Simulation summary

At the PET-OMat-S (machine-learned potential) level, ordered Ge₀.₅Si₀.₅O₂ (C222₁) shows an average volume per atom of 15 Å3/atom.

According to revPBE, potassium tetrafluoroindate (KInF₄) (I4̄m2) has an enthalpy of formation of -2.4 eV atom⁻¹.

According to PET-OMat-S (machine-learned potential), Pb₃ZnS₄ (R3̄m) has a C11 of 42.76 GPa, a C12 of 76.45 GPa, a C13 of 45.00 GPa, a C33 of 90.49 GPa and a C44 of 18.18 GPa.

At the GFN1-xTB (tight binding) level, ordered Ga₀.₅Al₀.₅P (P4̄m2) (at 1.5 GPa) (remark: without LO-TO splitting) shows an ω_max(Γ) of 386 cm⁻¹.

According to DFT-PBE, La₃Si₂N₃O₄ (Immm) has a m_e* of 0.49 mₑ.

At the rSCAN level, a sheet of MoSeTe (+1.5% uniaxial strain in its plane, at right angles to a shortest lattice vector, other dimensions held) shows a m_e* of 0.54 mₑ.

According to WC, NbZrSiO₆ (P3m1) (remark: doubtful: it includes the strain energy of another functional's geometry) has an enthalpy of formation of -2.7 eV atom⁻¹.

According to PW91, Hf₂GeSiO₈ (Pm) has a hole effective mass (harmonic mean over directions) of 1.789 mₑ.

According to DFT-PBEsol, NaCdSb (Pnma) (-1.2% biaxial strain in the (100) plane) has a ΔE vs. the undeformed cell of 2.027 meV/atom and an average in-plane stress (tensile positive) of -1.069 GPa.

At the PET-MAD-S 1.6+D3(BJ) (machine-learned potential) level, ordered Al₀.₅Ga₀.₅As (Pmc2₁) shows an average volume per atom of 23 Å3/atom.

At the DFT-PBE level, delafossite CuTaN2 (R-3m) shows an average volume per atom of 13 Å3/atom. Experimentally, CuTaN2 (R-3m) has a volume of 12.38 Å³/atom (293 K, diffraction).

At the SevenNet-0 (machine-learned potential) level, CrMoCN (R3m) shows an enthalpy of formation of -0.2 eV atom⁻¹.

According to DFT-PBE, ordered Hf₀.₅Zr₀.₅O₂ (I4₁/a) has an average volume per atom of 11 Å3/atom.

At the SevenNet-0 (machine-learned potential) level, simple cubic tin shows a bulk modulus of 38 GPa. Measurements on Sn (I41/amd) find a bulk modulus of 52 GPa (commercial purity).

According to GFN1-xTB (tight binding), silver (Ag) (Fm3̄m) has an average volume per atom of 19 Å3/atom. As measured, it has a volume of 17.06 Å³/atom (diffraction).

At the PBE+D3(BJ) level, lanthanum lutetium oxide (LaLuO₃) (P3m1) (remark: doubtful: it includes the strain energy of another functional's geometry) shows an enthalpy of formation of -3.4 eV atom⁻¹.

At the DFT-HSE06 level, a two-dimensional (2D) nanosheet of nickel oxide (NiO) (remark: doubtful: this k-mesh is coarse for a metal) shows a workfunction of 5.1 eV.

At the DFT-PBEsol level, C15 SrIr₂ ((001) in-plane biaxial strain of +2%, no out-of-plane cell relaxation) shows a calculated electronic band gap of 0.0 eV. Experiment gives unstrained SrIr2 (Fd-3m) a band gap of 0 eV (a metal, no gap).

According to DFT-HSE06, BaCaRu₂O₆ (Imm2) (in the BaSrRu₂O₆ lattice) has a maximum local spin moment of 1.111 μB.

According to mBJ, NaSbSeTe (P3m1) has a hole effective mass (harmonic mean over directions) of 0.128 mₑ.

At the DFT-r2SCAN level, Ag₃Cu₃Sn₂ (P6̄m2) (+1.2% [11̄00] uniaxial strain) shows an average volume per atom of 17 Å3/atom.

According to DFT-PBEsol, GeSi₅C₆ (P3m1) has a density of 3.722 g/cm³, an average nearest-neighbor distance ⟨d_NN⟩ of 1.893 Å, an a of 3.104 Å, a c lattice constant of 15.25 Å and a Ge-site bond length averaged over the 4 nearest neighbours of 1.940 Å.

At the PET-OMat-S (machine-learned potential) level, PdNi₃In₂ (P6̄m2) shows a C44 of 33.10 GPa.

At the rev-vdW-DF2 level, B2Te5 (I4/m) shows a m_e* of 0.35 mₑ.